First-principles data

Calculations on BaC₂ (barium dicarbide) (#140) with r2SCAN meta-GGA yield a calculated lowest direct bandgap of 2.60 eV. With r2SCAN+U, we obtain for CrFeCu₂O₄ (#10) a calculated lowest direct bandgap of 1.59 eV. Calculations on Sr2LaTaO6 (P1) with HSE06 hybrid DFT yield a calculated lowest direct bandgap of 5.55 eV and a calculated energy gap including spin-orbit interaction of 5.32 eV. With r2SCAN+U, we obtain for VScMnO₅ (#15) a calculated lowest direct bandgap of 1.87 eV. Calculations on ZrVSbO7 (P21/m) with r2SCAN+rVV10 yield a calculated lowest direct bandgap of 3.57 eV. With r2SCAN+U, we obtain for MnSrGeO₅ (#55) a calculated lowest direct bandgap of 1.96 eV. With HSE06 hybrid DFT, we obtain for AlBO₂ (#59) a calculated lowest direct bandgap of 2.62 eV, a calculated density of 3.46 g cm⁻³ and a ΔE vs. competing phases of 378 meV per atom. Calculations on PtCu₇O₆ (#12) with r2SCAN+U yield a calculated lowest direct bandgap of 0.52 eV. Measurements on SiO2 (P42/mnm) find an optical gap of 8.75 eV (single crystal, 290 K, optical absorption threshold). Measurements on SiO2 (amorphous, fused quartz fiber) find a density of 2.2 g/cm³. Calculations on SiO2 (I-42d) with PBE0 yield a calculated lowest direct bandgap of 8.23 eV and a calculated density of 2.99 g cm⁻³. Calculations on ScAl3O6 (P-1) with r2SCAN meta-GGA yield a calculated lowest direct bandgap of 5.09 eV. Calculations on MgSm₂O₄ (#55) with r2SCANh (remark: 4f levels left out) yield a calculated lowest direct bandgap of 3.70 eV. With HSE06 hybrid DFT, we obtain for Ca(BH₄)₂ (calcium tetrahydroborate) (#84) a calculated lowest direct bandgap of 6.76 eV. Calculations on InCrBr7 (P-1) with r2SCAN+U+rVV10 yield a calculated lowest direct bandgap of 1.91 eV. Calculations on MgPo (magnesium polonide) (#216) with HSE06 hybrid DFT yield a calculated lowest direct bandgap of 1.88 eV. With r2SCAN meta-GGA, we obtain for Sr2ZnO2(SeO4) (I4/mcm) a calculated lowest direct bandgap of 2.58 eV. With r2SCAN meta-GGA, we obtain for GaSrS₃ (#14) a calculated lowest direct bandgap of 2.94 eV.